DFT results

1. Mn₃CdTe₄ [No. 164], P = 1.5 GPa: optB86b-vdW largest local spin magnetic moment μ_spin 3.951 Bohr magnetons
2. TiSnO₂S [No. 25]: DFT-LDA cell parameter a 3.764 Å, lattice constant b 4.841 Å, theoretical density 5.195 g/cm³, average distance from each atom to its closest neighbor 2.088 Å
3. cubic LaAlO₃, under uniaxial strain of +2% in the [110] direction: r²SCAN+D3(BJ)-ATM+SOC electron effective mass 0.54 m₀
4. Zn₄S₃Se [No. 156]: HSE06@PBE calculated Eg (direct) 2.774 eV
5. MnS [No. 194], P = 7.5 GPa: PET-OMat-S (machine-learned potential) volume 14 Å³ per atom [experiment: MnS (F-43m) at ambient pressure: volume 21.95 Å³/atom (diffraction)]
6. lonsdaleite (C): DFT (PBE) (remark: without LO-TO splitting) highest Γ-point phonon frequency 1295 cm^-1 [experiment: C (diamond, Fd-3m): highest zone-centre phonon 1332 cm⁻¹ (single crystal, T2g, Raman)]
7. AuCuMn2As2 [P-4m2]: RPBE magnetic moment per atom 1.2 μB/atom
8. In2Al2SbAs3 [Pm]: PET-OMat-S (machine-learned potential) Debye temperature (elastic) 271.5 K
9. ZnHf [No. 221]: r2SCAN meta-GGA volume 18 Å³ per atom
10. InSc₂YN₄ [No. 119]: DFT (PBEsol) incompressibility 188 GPa
11. WMoS4, sheet, +1% biaxial strain in its plane: DFT (PBE) E_vac − E_VBM 5.8 eV
12. Al₂GaBAs₄ [No. 6]: HSE03 calculated Eg (direct) 0.936 eV